Computed values

AM05 gives ZrCoNiSi2 (I-4m2) (-2% uniaxial strain along [001]) a net moment of 0.10 μB per atom.

AM05 gives PdRbCsH2 (R3m, No. 160) an energy of formation of -0.32 eV per atom.

optB88-vdW gives CaPt4Ag (F-43m) an energy of formation of -0.58 eV per atom.

r2SCAN+D3(BJ)+SOC predicts that Ag3Cu2 (C2/m, No. 12) has a calculated band gap of 0.00 eV.

r2SCAN+D3(BJ) predicts that VLiNaKTe4 (I-4, No. 82) has an energy of formation of -0.75 eV per atom.

hybrid DFT (HSE06) gives ZrWS3Te (P3m1) a density of states within about 0.2 eV of the Fermi level of 0.287 states/eV per atom.

DFT (r2SCAN) gives AlCoMn2 (F-43m, No. 216) (-1.5% equibiaxial strain in (110)) (remark: doubtful: the run may have ended in a false, metastable or unconverged electronic or spin state) a largest spin moment on one atom of 3.642 μB.

hybrid DFT (HSE06) gives YRu2GeSi (I4mm) a volume of 16.9 Å³ per atom.

r2SCAN-L predicts that aluminum monophosphide (P-6m2, No. 187) has a volume of 16.6 Å³ per atom.

hybrid DFT (HSE06) predicts that CoAgTe4 (P2/m) has an elastic Debye temperature of 210.3 K.

PBEsol+DMFT predicts that PdHf2N (R3m, No. 160) has a calculated band gap of 0.00 eV.

hybrid DFT (HSE06) gives ZnAl2Ba3 (P4/mmm, No. 123) a density of states within about 0.2 eV of the Fermi level of 0.656 states/eV per atom, a shear modulus (Hill average) of 12.56 GPa, a Young's modulus (Hill average) of 31.64 GPa, an elastic constant C11 of 29.46 GPa, an elastic constant C12 of 20.94 GPa and an elastic constant C13 of 16.62 GPa.

DFT (r2SCAN) predicts that titanium (Ibam, No. 72) has a volume of 17.3 Å³ per atom. In the lab, Ti (P63/mmc) shows a volume of 17.64 Å³/atom (diffraction).

hybrid DFT (HSE06) predicts that cubic Laves phase Ir2La (fixed NdIr2 cell) (remark: without LO-TO splitting) has a top optical phonon of 205 cm⁻¹.

MN15-L predicts that ZrTiIr6 (P4/mmm) has a density of states within about 0.2 eV of the Fermi level of 0.656 states/eV per atom.

Stillinger-Weber (force field) predicts that Zn2Hg2CdSe5 (R3m, No. 160) has a shear modulus (Hill average) of 24.31 GPa, a Young's modulus (Hill average) of 64.00 GPa, an elastic constant C11 of 100.8 GPa, an elastic constant C12 of 44.00 GPa, an elastic constant C13 of 36.72 GPa and an elastic constant C33 of 88.02 GPa.

hybrid DFT (HSE06) predicts that AlGa2Ti (I4/mmm, No. 139) (remark: without LO-TO splitting) has a top optical phonon of 363 cm⁻¹.

hybrid DFT (HSE06) predicts that cobalt monosilicide (Pnma, No. 62) (-2.4% equibiaxial strain in (001)) has a lowest optical phonon at the zone centre (negative if imaginary) of 136.9 cm⁻¹.

MACE-MPA-0 (machine-learned potential) predicts that SiGeO4 (P1, No. 1) has a volume of 14.0 Å³ per atom.

hybrid DFT (HSE06) gives MgCu2SiSeSTe2 (Cm, No. 8) a density of 4.718 g/cm³, a mean distance to the nearest neighbour of 2.355 Å, a lattice constant a of 8.236 Å, a lattice constant b of 8.345 Å, a lattice constant c of 6.916 Å and a β of the conventional cell of 126.1 °.

HISS predicts that WTaSe3Te (P3m1, No. 156) (strained +1.5% in shear between [0001] and [1-100]) has a density of states within about 0.2 eV of the Fermi level of 0.377 states/eV per atom.

hybrid DFT (HSE06) predicts that FeMgO2 (I41/amd, No. 141) has a largest spin moment on one atom of 3.695 μB.

DFT-LDA predicts that Mg3BeSeTe3 (Cm, No. 8) has a mean electron mass of 0.18 electron masses.

DFT-LDA gives Au2GeTe3 (Cmc21, No. 36) (remark: doubtful: the cells may differ in a second way, such as a distortion that only some of them made, so their differences needn't come from the stated change) a calculated band gap of 0.00 eV.

BEEF-vdW gives MoTiS4 (R3m, No. 160) (-2.4% axial strain in the [1-100] direction) a volume of 19.8 Å³ per atom.

PBEsol+D3(BJ) predicts that CuAu-type copper indium disulfide has an energy of formation of -0.57 eV per atom. As measured, CuInS2 (I-42d) has a formation enthalpy of -0.574 eV per atom (give or take 0.034, from 902 to 1,110 K, by Knudsen-cell mass spectrometry).

HISS gives AlZn3 (P-6m2, No. 187) a density of states within about 0.2 eV of the Fermi level of 0.299 states/eV per atom.

WC gives Ag4Sr (I4/mmm, No. 139) a density of states within about 0.2 eV of the Fermi level of 0.330 states/eV per atom.

r2SCAN+D3(BJ) predicts that Pt3SnS6Se2 (P3m1, No. 156) has an energy of formation of -0.51 eV per atom.

PET-MAD-S 1.6+D3(BJ) (machine-learned potential) gives K3CsFr2I6 (C2/m, No. 12) (remark: without LO-TO splitting) a top optical phonon of 109 cm⁻¹.

N12 gives PbRhF6 (R-3) a net moment of 0.12 μB per atom.

PET-MAD-S 1.6 (machine-learned potential) predicts that BiLa3Sc4O12 (P1, No. 1) (-2% equibiaxial strain in (001)) has an energy relative to the unstrained cell of 7.755 meV/atom and a mean in-plane stress, positive in tension of -4.857 GPa.